First-principles data

[DFT-r2SCAN] W4P (#115): atomic volume = 15 Å^3/atom
[rev-vdW-DF2] Tl2O (dithallium oxide) (#115): atomic volume = 25 Å^3/atom; vs experiment: Tl2O (R-3m): volume 22.51 Å³/atom (diffraction)